First-principles data

[HSE] NbAs [I41md, tetragonal], +2.25% shear strain between [100] and [001]: calculated E_gap = 0.00 eV; vs measured: unstrained NbAs (I41md): band gap = 0 eV (metallic, no gap)
[rMGGAC] AlHf4C2As [P-6m2, hexagonal]: calculated E_gap = 0.00 eV